We ran revPBE on C15 HfV2 and found that its elastic constant C33 is 138 GPa, its elastic constant C44 is 7.7 GPa and its elastic constant C66 is 7.7 GPa. In experiments on it, the C44 is 17 GPa (200 K, sound velocity).

When α-GeTe in R3m is calculated with BEEF-vdW, the elastic constant C33 is 22.8 GPa, the elastic constant C44 is 18.3 GPa and the elastic constant C66 is 27.1 GPa.

When cubic Laves phase MgCu2 is calculated with RPBE, the elastic constant C33 is 120 GPa, the elastic constant C44 is 42.4 GPa and the elastic constant C66 is 42.4 GPa. In the lab, it shows a C44 of 42.3 GPa.